Calculated properties

1. SrLa4AcGa5HfO18 (space group P3): HSE06 calculated band gap 5.66 eV
2. silica (space group Pna21): GW (G₀W₀@r2SCAN) calculated band gap 9.72 eV; vs experiment: SiO2 (phase not stated): band gap = 9.0 eV (300 K)
3. Zr9O10 (space group C2): HSE06 calculated band gap 0.46 eV
4. Er2OsIr (space group P4/mmm): r2SCAN (remark: 4f levels left out) calculated band gap 0.00 eV
5. Ti8VReOs2B12 (space group Pmmm): PBEsol calculated band gap 0.00 eV
6. Hg4InGa7O16 (space group Pmc21): r2SCAN+rVV10 calculated band gap 1.89 eV
7. Re2Si (space group P-62m): r2SCAN calculated band gap 0.00 eV
8. RaLaFe2O5 (space group Pmma): r2SCAN calculated band gap 0.67 eV
9. NH4NaLi2Lu3Be2F17 (space group R3): an optimally tuned hybrid with spin-orbit coupling calculated band gap 12.04 eV
10. ZnS2 (space group Pa-3): HSE06 calculated band gap 2.50 eV; vs experiment: band gap = 2.7 eV
11. V2SiO4 (space group Imma): HSE06 calculated band gap 2.89 eV
12. Sr3Mo4O12 (space group Im-3m): r2SCAN calculated band gap 0.00 eV
13. CaCdHf2O6 (space group P21/m): HSE06 calculated band gap 5.02 eV
14. GaAl5O9 (space group P-3): HSE06 calculated band gap 7.10 eV
15. Na2Bi2ZrTi3O12 (space group P4): G0W0 with spin-orbit coupling calculated band gap 3.70 eV
16. rock-salt indium monotelluride: r2SCAN+rVV10 calculated band gap 0.00 eV; vs experiment: InTe (tetragonal TlSe-type, I4/mcm): band gap = 0.4 eV (77 K, scanning tunnelling spectroscopy)
17. Cd7SnTe8 (space group F-43m): HSE06 calculated band gap 0.22 eV
18. strontium tetrafluoroborate (space group P-4n2): HSE06 calculated band gap 10.37 eV
19. RbBeNbO4 (space group P31c): G0W0 with spin-orbit coupling calculated band gap 6.91 eV
20. Hf9CdSn2 (space group P4/mmm): r2SCAN calculated band gap 0.00 eV
21. RbC9 (space group P6/mmm): r2SCAN calculated band gap 0.00 eV
22. GaAlTeO6 (space group P42nm): r2SCAN calculated band gap 2.53 eV
23. BaCdAsF (space group P4/nmm): HSE06 calculated band gap 1.65 eV
24. Y2O2(O2) (space group P21/c): G0W0 with spin-orbit coupling calculated band gap 6.40 eV
25. BaCdPF (space group P4/nmm): HSE06 calculated band gap 1.86 eV
26. ZrTi4N (space group C2/c): r2SCAN calculated band gap 0.00 eV
27. Ca2Hf3O8 (space group C2/m): HSE06 calculated band gap 5.82 eV
28. 2H-barium nickelate (space group P63/mmc): r2SCAN calculated band gap 1.66 eV
29. Pb3Cd4Te5F4 (space group P-4m2): G0W0 with spin-orbit coupling calculated band gap 1.85 eV
30. Sr5Cd3Sb3F7 (space group P4/nmm): HSE06 calculated band gap 1.67 eV
31. Ca4Bi2O9 (space group P-3c1): G0W0 with spin-orbit coupling calculated band gap 3.62 eV
32. half-Heusler TiFeSb: r2SCAN calculated band gap 0.00 eV